Formula  Space group  System  Theory  Remark  Result  measured
NaTlF₂  P4/mmm, #123  -  HSE06  -  calculated lowest direct bandgap 4.21 eV  -
Cs₂SnI₂Br₄  Imm2, #44  -  HSE06  -  calculated lowest direct bandgap 1.37 eV  Cs2SnI2Br4 (alloy, Fm-3m): optical gap 1.63 eV (film, UV-vis-NIR absorption edge)
MoKrCl3  P63/mmc  -  HSE06  -  calculated lowest direct bandgap 3.07 eV; mass density 2.33 g cm⁻³  -
Cu₂ZnO₃  F222, #22  -  r2SCAN+rVV10  -  calculated lowest direct bandgap 1.11 eV  -
BaYCuTeSe2  Cmcm  -  HSE06  -  calculated lowest direct bandgap 1.64 eV; mass density 5.54 g cm⁻³; signed distance to the hull of all other phases (positive above) 26 meV atom⁻¹  -
SrAg₂SnSe₄  I4̄2m, #121  NM calculation  HSEsol  -  calculated lowest direct bandgap 1.24 eV; mass density 5.86 g cm⁻³  -
SrO  P6₃/mmc, #194  -  HSE06  -  calculated lowest direct bandgap 4.84 eV; mass density 5.06 g cm⁻³; signed distance to the hull of all other phases (positive above) 50 meV atom⁻¹  SrO (Fm-3m): smallest direct gap 5.79 eV (at X, at an unstated temperature, by optical measurements, on a single crystal); SrO (rock-salt, Fm-3m): density 5.1 g/cm³
SmErCl₆  P3̄, #147  -  HSE06  4f levels left out  calculated lowest direct bandgap 5.33 eV  -